We ran DFT-LDA on CO2 phase V and found that its VRH shear modulus G is 130.9 GPa, its polycrystalline Young's modulus (Hill) is 309.0 GPa, its second-order elastic constant C11 is 327.8 GPa, its second-order elastic constant C12 is -14.55 GPa and its second-order elastic constant C13 is 139.0 GPa. As measured, CO2 (solid, Pa-3) has a Young's modulus of 13.12 GPa (80 K).

When tetragonal TlInSe2 in I4/mcm is calculated with r2SCAN meta-GGA, the VRH shear modulus G is 14.08 GPa, the polycrystalline Young's modulus (Hill) is 36.18 GPa, the second-order elastic constant C11 is 43.06 GPa, the second-order elastic constant C12 is 16.86 GPa and the second-order elastic constant C13 is 14.94 GPa. When it is measured, the C11 is 42.11 GPa (single crystal, ultrasonic pulse-echo overlap), the C12 is 12.59 GPa (single crystal, ultrasonic pulse-echo overlap) and the C13 is 8.93 GPa (single crystal, ultrasonic pulse-echo overlap).

When Cu4P3Se4 in P-1 is calculated with PET-OMAD-S (machine-learned potential), the VRH shear modulus G is 23.18 GPa, the polycrystalline Young's modulus (Hill) is 58.85 GPa, the Poisson's ratio (Voigt–Reuss–Hill average) is 0.269, the polycrystalline longitudinal sound velocity is 3.761 km s⁻¹, the transverse wave speed cT in a polycrystalline solid is 2.113 km s⁻¹ and the θD from elastic constants is 261.1 K.

We ran WC on KTaO3 in #221 (initial space group P4mm) and found that its VRH shear modulus G is 128.3 GPa, its polycrystalline Young's modulus (Hill) is 317.8 GPa, its second-order elastic constant C11 is 454.3 GPa, its second-order elastic constant C12 is 76.35 GPa and its second-order elastic constant C44 is 98.55 GPa. As measured, KTaO3 (Pm-3m) has a shear modulus of 124 GPa, a Young's modulus of 316 GPa, a C11 of 393.6 GPa, a C12 of 103 GPa (cubic, single crystal, 298 K) and a C44 of 99 GPa (cubic perovskite, single crystal, Brillouin scattering).

We ran PET-OMat-S (machine-learned potential) on TaB2 in #166 and found that its VRH shear modulus G is 197.5 GPa, its polycrystalline Young's modulus (Hill) is 474.6 GPa, its second-order elastic constant C11 is 500.3 GPa, its second-order elastic constant C12 is 85.53 GPa, its second-order elastic constant C13 is 182.5 GPa and its second-order elastic constant C33 is 492.3 GPa. In experiments on TaB2 (P6/mmm), the shear modulus is 228 GPa (powder) and the Young's modulus is 550 GPa.

When CdSc2S4 in #166 is calculated with PET-MAD-S 1.6+D3(BJ) (machine-learned potential), the VRH shear modulus G is 25.22 GPa, the polycrystalline Young's modulus (Hill) is 64.49 GPa, the second-order elastic constant C11 is 123.5 GPa, the second-order elastic constant C12 is 33.65 GPa, the second-order elastic constant C13 is 21.14 GPa and the second-order elastic constant C33 is 63.78 GPa.

When Cr6AgSe8 in #148 is calculated with PET-OMat-S (machine-learned potential), the VRH shear modulus G is 33.01 GPa, the polycrystalline Young's modulus (Hill) is 84.53 GPa, the second-order elastic constant C11 is 94.34 GPa, the second-order elastic constant C12 is 33.96 GPa, the second-order elastic constant C13 is 41.62 GPa and the second-order elastic constant C33 is 182.7 GPa.

When K2PdF3Cl in #38 is calculated with WC, the VRH shear modulus G is 11.87 GPa, the polycrystalline Young's modulus (Hill) is 30.16 GPa, the Poisson's ratio (Voigt–Reuss–Hill average) is 0.270, the polycrystalline longitudinal sound velocity is 3.360 km s⁻¹ and the transverse wave speed cT in a polycrystalline solid is 1.886 km s⁻¹.

We ran SevenNet-l3i5 (machine-learned potential) on CoPtAl2 in P1 and found that its VRH shear modulus G is 58.40 GPa, its polycrystalline Young's modulus (Hill) is 157.5 GPa, its max. Γ phonon freq. (computed cell) is 385.4 cm^-1, its energy relative to the P21 ordering is 0.905 meV per atom, its Poisson's ratio (Voigt–Reuss–Hill average) is 0.348 and its polycrystalline longitudinal sound velocity is 5.130 km s⁻¹.

We ran DFT (PBEsol) on Ti5Co2 in #15 and found that its VRH shear modulus G is 35.45 GPa, its polycrystalline Young's modulus (Hill) is 96.30 GPa, its Poisson's ratio (Voigt–Reuss–Hill average) is 0.358, its polycrystalline longitudinal sound velocity is 5.288 km s⁻¹, its transverse wave speed cT in a polycrystalline solid is 2.485 km s⁻¹ and its θD from elastic constants is 339.5 K.

We ran r2SCAN meta-GGA on CaSe2 in #15 and found that its VRH shear modulus G is 21.25 GPa, its polycrystalline Young's modulus (Hill) is 54.81 GPa, its Poisson's ratio (Voigt–Reuss–Hill average) is 0.290, its polycrystalline longitudinal sound velocity is 4.125 km s⁻¹ and its transverse wave speed cT in a polycrystalline solid is 2.244 km s⁻¹.

When InHgGaF6 in #149 is calculated with PET-MAD-S 1.6 (machine-learned potential), the VRH shear modulus G is 4.17 GPa, the polycrystalline Young's modulus (Hill) is 12.05 GPa, the second-order elastic constant C11 is 70.59 GPa, the second-order elastic constant C12 is 64.68 GPa, the second-order elastic constant C13 is 26.44 GPa and the second-order elastic constant C33 is 26.21 GPa.

When Ag12AuIn3 in P4/mmm is calculated with SevenNet-l3i5 (machine-learned potential), the VRH shear modulus G is 10.72 GPa, the polycrystalline Young's modulus (Hill) is 30.83 GPa, the second-order elastic constant C11 is 97.33 GPa, the second-order elastic constant C12 is 74.52 GPa, the second-order elastic constant C13 is 76.18 GPa and the second-order elastic constant C33 is 97.71 GPa.

We ran PET-OMat-S (machine-learned potential) on CaLaGaGe in #38 and found that its VRH shear modulus G is 28.90 GPa, its polycrystalline Young's modulus (Hill) is 72.59 GPa, its Poisson's ratio (Voigt–Reuss–Hill average) is 0.256, its polycrystalline longitudinal sound velocity is 4.206 km s⁻¹, its transverse wave speed cT in a polycrystalline solid is 2.409 km s⁻¹ and its θD from elastic constants is 266.3 K.

When NaScSe2 in #194 is calculated with DFT (PBEsol), the VRH shear modulus G is 24.96 GPa, the polycrystalline Young's modulus (Hill) is 63.52 GPa, the second-order elastic constant C11 is 95.08 GPa, the second-order elastic constant C12 is 28.18 GPa and the second-order elastic constant C13 is 23.94 GPa.

We ran MACE-MPA-0 (machine-learned potential) on RhCu5Ir3 in #44 and found that its VRH shear modulus G is 65.16 GPa, its polycrystalline Young's modulus (Hill) is 176.0 GPa, its Poisson's ratio (Voigt–Reuss–Hill average) is 0.350, its polycrystalline longitudinal sound velocity is 4.495 km s⁻¹, its transverse wave speed cT in a polycrystalline solid is 2.157 km s⁻¹ and its θD from elastic constants is 306.0 K.